DFT results

r²SCAN+rVV10 predicts that SnTe2 (01-13) (space group P-3m1) has a work function of 5.0 eV. r²SCAN predicts that Nb5Ta2W5 (30-1) (space group C2/m) has a work function of 4.7 eV. r²SCAN predicts that the (10-10) surface of PtTl (space group P63/mmc) has a work function of 4.1 eV. r²SCAN gives Mn3Pd7 (310) (space group C2/m) a work function of 4.5 eV. r²SCAN predicts that InNi2Tm2 (041) (space group Cmmm) (nonmagnetic calculation) has a work function of 3.7 eV. r²SCAN predicts that PbTi3 (10-10) (space group P63/mmc) has a work function of 4.3 eV. r²SCAN predicts that ErPt5 (20-21) (space group P6/mmm) has a work function of 4.7 eV. r²SCAN gives IrTi6Zn (312) (space group Pm-3) a work function of 3.5 eV. r²SCAN+rVV10 gives S2Sc5 (11-1) (space group C2/c) a work function of 3.2 eV. r²SCAN predicts that Ga3Ni4Y2 (10-11) (space group R-3m) (nonmagnetic calculation) has a work function of 3.2 eV. r²SCAN predicts that Pt5ScSi (113) (space group P4/mmm) has a work function of 5.1 eV. r²SCAN gives Ag3Au3Li (171) (space group Cmmm) a work function of 4.5 eV. r²SCAN gives Fe2GeRh5 (010) (space group Pbam) a work function of 4.6 eV. r²SCAN+rVV10 gives IrNb3 (110) (space group Pm-3n) a work function of 4.1 eV. r²SCAN gives the (103) surface of Mg3Au6Cd (space group P21/m) a work function of 4.3 eV. r²SCAN predicts that Pd6UY (113) (space group P4/mmm) has a work function of 3.9 eV. r²SCAN predicts that the (01-13) surface of Hf2C (space group P-3m1) has a work function of 3.7 eV. r²SCAN+rVV10 gives the (20-1) surface of HfTa2Te6 (space group C2/m) a work function of 4.8 eV. r²SCAN gives the (105) surface of PrEu2 (space group I4/mmm) a work function of 2.9 eV. r²SCAN+rVV10 gives the (10-10) surface of AlHf4N3 (space group P63/mmc) a work function of 3.2 eV. r²SCAN predicts that AgCa2Cu2 (111) (space group Cmmm) has a work function of 3.1 eV. r²SCAN+rVV10 gives A15 Mo3Os (310) a work function of 4.5 eV. r²SCAN gives AcIr2Zn4 (310) (space group P42/mnm) a work function of 3.7 eV. r²SCAN gives Ag5Ga3Mg2 (22-1) (space group C2/c) a work function of 4.2 eV. r²SCAN+rVV10 gives Nb (310) (space group Im-3m) a work function of 3.8 eV. In the lab, it shows a work function of 4.18 eV ((310) face). r²SCAN predicts that A15 AlNb3 (321) has a work function of 3.8 eV. r²SCAN+D4 gives GeI2Th2 (0001) (space group R-3m) a work function of 3.8 eV. r²SCAN predicts that AsCoHfZr (20-1) (space group P21/m) has a work function of 3.7 eV. r²SCAN predicts that the (110) surface of Heusler Ni2HfAl (space group Fm-3m) (no spin) has a work function of 4.1 eV. r²SCAN predicts that the (10-13) surface of Nd3P2Te (space group P-3m1) has a work function of 3.4 eV. r²SCAN gives the (001) surface of Er2Zr3Sn4 (space group P21/c) a work function of 3.6 eV. r²SCAN gives Hf3NPd (011) (space group Cmcm) a work function of 3.7 eV.